monoclinic Fe2P2O7 (P2_1/c) by CHGNet 0.3.0 (machine-learned potential) → volume 11.5 Å³/atom [measured: volume 10.37 Å³/atom (296 K, diffraction)]
trigonal ordered Zn0.125Hg0.875Se0.5Te0.5 (P3m1) by Stillinger-Weber (force field) → volume 30.1 Å³/atom
tetragonal Ca4PtAu (P4/mmm) by PET-OMat-S (machine-learned potential) → volume 30.0 Å³/atom
tetragonal BaMn2Bi2 (I4/mmm) by PBEsol (remark: not the ground state) → volume 27.2 Å³/atom
tetragonal Ru4Ir5 (I4/mmm) by PBEsol → volume 13.7 Å³/atom
monoclinic ordered Al0.5Ga1.5S2Se (Cm) by r2SCAN-L → volume 24.7 Å³/atom
monoclinic Ag7CuAu (Cm) by EAM (force field) → volume 16.5 Å³/atom
orthorhombic TaVWMo (Cmmm) by PET-MAD-S 1.6 (machine-learned potential) → volume 15.7 Å³/atom
orthorhombic PtNiCu3 (Imm2) by MACE-MPA-0 (machine-learned potential) → volume 12.6 Å³/atom
Y3Au5 (P-62m) by r²SCAN → volume 22.1 Å³/atom
cubic YF3 (Pm-3m) by rSCAN → volume 20.4 Å³/atom [measured: YF3 (Pnma): volume 11.96 Å³/atom (diffraction)]
CuNiZn2Si (P2/m) by HSE06 → volume 13.6 Å³/atom
scheelite-type CaMoO4 (I41/a) by r²SCAN → volume 13.0 Å³/atom [measured: volume 12.99 Å³/atom (298 K, diffraction)]
hexagonal NbMo2N3 (P6_322) by HSE06 → volume 10.0 Å³/atom
monoclinic Hf2Mo3Ge4 (P2_1/c) by r2SCAN+D3(BJ) → volume 16.2 Å³/atom
monoclinic Zn2Ga2N2SO (Pm) by HSE06 → volume 13.5 Å³/atom
monoclinic HfNbS2Te2 (Cm) by rVV10 → volume 25.5 Å³/atom
orthorhombic ordered Au4Cu3In0.5Ga0.5 (Cmmm) by PBEsol → volume 15.0 Å³/atom
L12 CoNi3 (Pm-3m) by PBEsol → volume 10.4 Å³/atom
Fe4Co8SiGe3 (Pm-3m) by PET-OMat-S (machine-learned potential) → volume 11.6 Å³/atom
orthorhombic ScNiLiAl (Imm2) by PBEsol → volume 14.3 Å³/atom
tetragonal Ga2SiS (I-42d) by HSE06 → volume 21.7 Å³/atom
tetragonal IrCo2Pt (P4/nmm) by MACE-MPA-0 (machine-learned potential) → volume 13.2 Å³/atom
tetragonal FrK2NbO4 (I-42m) by PBEsol → volume 21.5 Å³/atom
cubic V3Mn (Fm-3m) by PBEsol → volume 12.2 Å³/atom
tetragonal RuPb2 (I4/mcm) by PBEsol → volume 21.3 Å³/atom
cubic TiAuAl (F-43m) by PET-OMat-S+D3(BJ) (machine-learned potential) → volume 18.3 Å³/atom
orthorhombic Np (Pnma) by r²SCAN → volume 18.2 Å³/atom [measured: volume 19.22 Å³/atom (diffraction)]
TaNb5Se24I2 (Cccm) by r²SCAN → volume 28.5 Å³/atom
tetragonal ordered UNI0.75Cl0.25 (I4mm) by PBEsol → volume 22.6 Å³/atom
Li4SnPbS4Se2 (Cm) by LAK → volume 24.3 Å³/atom
cubic Ta7Ag (Im-3m) by PBEsol → volume 17.4 Å³/atom